Ti$_2$W$_3$ (R$\bar{3}$m, rhombohedral)
functional: HSE06
remark: doubtful: it includes the strain energy of another functional's geometry
formation energy: 0.0 eV per atom

carbon ditelluride (CTe$_2$) (Cmce, orthorhombic)
functional: LDA
remark: doubtful: it includes the strain energy of another functional's geometry
energy relative to the Pa-3 structure: -28.46 meV/atom

CoIr$_4$Zn (P4/mmm, tetragonal)
functional: rVV10
bulk modulus: 241 GPa

TiWCSi (R3m)
functional: r2SCAN
calculated band gap: 0.0 eV

SrAgGa3 (I4mm)
functional: SCAN+rVV10
density of states within about 0.2 eV of the Fermi level: 0.324 states/eV per atom

Hf2MnCdC (P4/mmm)
functional: r2SCAN
remark: doubtful: a missing or small moment may come from starting with too little spin, or none
density of states within about 0.4 eV of the Fermi level: 0.484 states/eV per atom

CoNi$_3$Si$_8$ (Cmmm, orthorhombic)
functional: vdW-DF
volume: 14 Å³ per atom

Al$_8$P$_5$Bi$_3$ (Amm2, orthorhombic)
functional: HSE06
bulk modulus: 70 GPa

Zr8CoNiGa2 (P422)
functional: MACE-MPA-0 (machine-learned potential)
elastic constant C44: 40.52 GPa
Poisson's ratio (Hill average): 0.353
longitudinal speed of sound in a polycrystal: 4.677 km/s
transverse speed of sound in a polycrystal: 2.227 km/s
elastic Debye temperature: 277.1 K

WIr$_2$Co (P4/mmm, tetragonal)
functional: MACE-MPA-0 (machine-learned potential)
remark: without LO-TO splitting
highest zone-center phonon: 198 cm⁻¹

C$_{12}$H$_{14}$N$_4$O$_6$Zn (P$\bar{1}$, triclinic)
functional: HSE06+D3(BJ)
remark: doubtful
hole mass (harmonic mean over directions): 2.821 m_e

C$_6$H$_{10}$O$_3$ (P3$_2$, trigonal)
functional: DD-r2SCANH
calculated smallest direct gap: 9.005 eV

BaSrMgS$_2$I$_2$ (Cmcm, orthorhombic)
functional: r2SCAN
hole mass (harmonic mean over directions): 0.813 m_e
energy relative to the I4mm order: 1.909 meV/atom

Pb$_3$Sn$_2$HgS$_6$ (C2/m, monoclinic)
functional: PET-MAD-S 1.6 (machine-learned potential)
formation energy: -0.5 eV per atom

CdGeTeO$_6$ (P312, trigonal)
functional: r2SCAN
elastic Debye temperature: 454.7 K

kyanite (Al$_2$SiO$_5$), -1% biaxial strain in the (001) plane
functional: rigid-ion Morse (force field)
volume: 9 Å³ per atom
measured: unstrained Al2SiO5 (P-1): volume 9.19 Å³/atom (diffraction)